| Formula | Symmetry | Case | Theory | Remark | Top optical phonon [cm⁻¹] | experiment |
|---|---|---|---|---|---|---|
| hexagonal KGaO$_2$ | P6$_3$/mmc, #194 | - | r²SCAN | without LO-TO splitting | 604 | - |
| zinc blende Si$_{0.5}$Ge$_{0.5}$ | - | +1.5% strain applied along the [110] axis | r²SCAN | without LO-TO splitting | 416 | Si0.5Ge0.5 (diamond-type random alloy, Fd-3m): highest zone-centre phonon = 490 cm⁻¹ (film, 300 K, Raman scattering) |
| rhombohedral ordered Mg$_{0.2}$Cd$_{0.8}$S$_{0.6}$Te$_{0.4}$ | R3m, #160 | - | MACE-MPA-0 (machine-learned potential) | without LO-TO splitting | 262 | - |
| tetragonal In$_2$CuO$_4$ | P4/ncc, #130 | - | r²SCAN | not the ground state; without LO-TO splitting | 603 | - |
| Ga5PAsSb3 | R3m | +0.8% biaxial strain in the (10-10) plane | GGA-PBEsol | without LO-TO splitting | 333 | - |
| monoclinic La$_3$SbBiAs | C2/c, #15 | - | PET-MAD-S 1.6 (machine-learned potential) | without LO-TO splitting | 138 | - |
| La2NiGa | P4/mmm | - | HSE06 | without LO-TO splitting | 124 | - |
| rhombohedral ordered In$_2$S$_{0.5}$Se$_{1.5}$Te | R3m, #160 | - | rVV10 | without LO-TO splitting | 221 | - |
| Mg5Se2Te3 | R3m | - | PET-MAD-S 1.6 (machine-learned potential) | without LO-TO splitting | 321 | - |
| cubic BaWF$_6$ | Fm$\bar{3}$m, #225 | +2% strain applied along the [001] axis | SevenNet-l3i5 (machine-learned potential) | without LO-TO splitting | 589 | - |
| rhombohedral MgPb$_3$SnS$_5$ | R3m, #160 | - | PET-OMAD-S (machine-learned potential) | without LO-TO splitting | 292 | - |
| BaSr4Ca | P4/mmm | - | r²SCAN | without LO-TO splitting | 130 | - |